orthorhombic W2MoCo3 (Pmm2, No. 25) ((010) plane strained biaxially by +2.4%) was studied in HSE06, where its theoretical band gap equals 0.00 eV.
Within PBEsol+D3(BJ)-ATM, monoclinic CaOF (C2/m, No. 12) (under biaxial strain of +3.6% in the (001) plane, other dimensions fixed) is found to have a theoretical band gap of 3.53 eV.
palmierite-type Ba3V2O8 (under biaxial strain of +2% in the (0001) plane, other dimensions fixed) was studied in GW (G0W0 from r2SCAN), where its theoretical band gap equals 6.22 eV. When unstrained Ba3V2O8 (R-3m) is measured, the band gap is 3.57 eV (powder, UV-vis diffuse reflectance).
Within r²SCAN, rhombohedral MgCd3Se4 (R3m, No. 160) is found to have a theoretical band gap of 1.37 eV.
Within HSE12s, tetragonal LuNiGa5 (P4/mmm, No. 123) ((001) plane strained biaxially by +3%) is found to have a theoretical band gap of 0.00 eV.
trigonal Hf2Pt2S3Se5 (P3m1, No. 156) (at 2 gigapascals) was studied in HSE12s, where its theoretical band gap equals 0.41 eV.
Within HSE06, AuGaSTe (Cc) is found to have a theoretical band gap of 2.44 eV.
Within GW (G0W0 from r2SCAN), monoclinic AgCNS (C2/c, No. 15) (+3% uniaxial deformation along [100], cell otherwise fixed) is found to have a theoretical band gap of 3.89 eV. As measured, AgCNS (C2/c) has a band gap of 3.4 eV (powder, nanostructure, diffuse reflectance).
Within mBJ, trigonal SrNb2O6 (P-31m, No. 162) ((0001) plane strained biaxially by -2.4%) is found to have a theoretical band gap of 4.76 eV. When unstrained SrNb2O6 (P21/c) is measured, the band gap is 4.18 eV (powder, UV-vis diffuse reflectance absorption edge).
Pt4SeS5Te2 (P1) was studied in v2-sregTM, where its theoretical band gap equals 0.00 eV.
trigonal Hf2TaS2Se4 (P3m1, No. 156) ([0001] axis strained uniaxially by -1.6%) was studied in HSE06, where its theoretical band gap equals 0.00 eV.
YInN2 (C2/m) was studied in HSE06@PBE, where its theoretical band gap equals 2.13 eV.
Within HISS, cubic PuIn2 (Fd-3m, No. 227) is found to have a theoretical band gap of 0.00 eV.
hexagonal Ge2Bi2Te5 ((0001) plane strained biaxially by -1.6%) was studied in r²SCAN, where its theoretical band gap equals 0.71 eV.
Within evGW@r2SCAN, tetragonal MgC2 (P42/mnm, No. 136) ((110) plane strained biaxially by +0.75%) is found to have a theoretical band gap of 5.29 eV.
monoclinic Co2NiCu2 (C2/m, No. 12) was studied in optPBE-vdW, where its theoretical band gap equals 0.00 eV.